First-principles data

At the BLYP level, chalcopyrite copper gallium telluride (I-42d) shows a C33 of 57.1 GPa, a C44 of 29.4 GPa and a C66 of 29.6 GPa.
According to r²SCAN, tetragonal Heusler Rh2FeSn has a total magnetic moment per atom of 1.03 μ_B/atom. Experimentally, it has a saturation moment per atom of 0.925 μB (tetragonally distorted Heusler, 4.2 K).
According to LDA, praseodymium scandate (Pnma) has a low-frequency dielectric constant of 23.6. Measurements on PrScO3 (Pnma) find a static permittivity of 29 (film, along b, microwave microscopy).
According to revPBE+D3, wurtzite CdSe (P63mc) has a C33 of 78.5 GPa, a C44 of 10.0 GPa and a C66 of 10.5 GPa. In the lab, it shows a C33 of 83.6 GPa (hexagonal, single crystal, constant electric field), a C44 of 13.17 GPa (single crystal, 298 K) and a C66 of 14.3 GPa (hexagonal, 298 K, ultrasound).
At the BLYP level, calcium magnesium orthosilicate olivine shows an atomic volume of 12.8 Å³/atom. In the lab, CaMgSiO4 (Pnma) shows a volume of 12.24 Å³/atom (diffraction).
According to r2SCANh, trirutile nickel tantalate has a m_spin(Ni) of 1.71 Bohr magnetons. In experiments on it, the ordered moment is 1.6 μB (for Ni, 1.5 K, neutron powder diffraction).
According to GGA-PBE, Gd4GaSbS9 (Aea2) has a lattice constant a of 13.648 Å, a unit-cell parameter b of 14.007 Å and a c lattice constant of 14.331 Å. As measured, Gd4GaSbS9 (Aea2) has a = 13.573, b = 13.896, c = 14.098 Å (293 K, diffraction, on the paper's own axes).
According to RPBE, Na2Be4(B2O5)(BO3)2 (P1) has an atomic volume of 10.2 Å³/atom.
At the r²SCAN level, monoclinic CuO (C2/c) shows an atomic volume of 10.8 Å³/atom. Measurements on it find a volume of 9.85 Å³/atom (diffraction).
At the LC-ωPBE level, Rb5Li6B11O22 (C2) (on the r2SCAN structure) shows a calculated direct band gap of 11.83 eV.
At the HISS level, sodium antimonide (NaSb) (P21/c) (on the r2SCAN+rVV10 structure) shows a calculated direct band gap of 1.29 eV. Measurements on it find a band gap of 0.8 eV (monoclinic, approximate).
According to HSE06, rocksalt strontium sulfide has a lattice constant a of 6.033 Å. In the lab, it shows a = 6.02 Å (298 K).
At the optB88-vdW level, CsCl-type iron monoaluminide shows a bulk modulus B of 180 GPa. Experimentally, it has a bulk modulus of 152 GPa.
At the vdW-DF-cx level, alpha-quartz GeO2 (P3121) shows a lattice constant a of 4.951 Å and a c lattice constant of 5.694 Å. Experimentally, it has a = 4.987, c = 5.652 Å (α-quartz type, 299 K).
According to BLYP, elpasolite cesium sodium iron chloride has a lattice constant a of 10.729 Å. When Cs2NaFeCl6 (Fm-3m) is measured, a = 10.34 Å (295 K, powder X-ray diffraction).
According to r²SCAN, Nb5Ga3 (I4/mcm) has an atomic volume of 16.8 Å³/atom. As measured, it has a volume of 16.78 Å³/atom (diffraction).
According to r²SCAN, Pb4(BO3)2(SO4) (P21/c) has a calculated direct band gap of 3.60 eV. As measured, it has a band gap of 4.03 eV (monoclinic).
According to BEEF-vdW, rocksalt lead telluride has a lattice constant a of 6.640 Å. Measurements on PbTe (Fm-3m) find a = 6.46 Å (single crystal, 300 K).
According to revTPSS, Re3B (Cmcm) has a formation energy of -0.24 eV/atom.
At the HSEsol level, Pt2Si (I4/mmm) shows a lattice constant a of 3.920 Å and a c lattice constant of 5.861 Å. As measured, it has a = 3.933, c = 5.91 Å.
At the B3LYP level, Ba2B6O9(OH)4 (P21) shows a calculated direct band gap of 7.26 eV.
At the GGA-PBE level, chlorargyrite (silver chloride) shows a low-frequency dielectric constant of 15.5. Experimentally, it has a static permittivity of 11.1.
According to vdW-DF2, inverse spinel magnesium ferrite (Imma) (remark: the same as without the splitting, since it is a metal in vdW-DF2) has a highest zone-centre mode frequency (LO/TO splitting included) of 584 1/cm.
According to LC-ωPBE, KAg2SbS3 (P-1) (on the r2SCAN structure) has a calculated E_gap of 7.21 eV.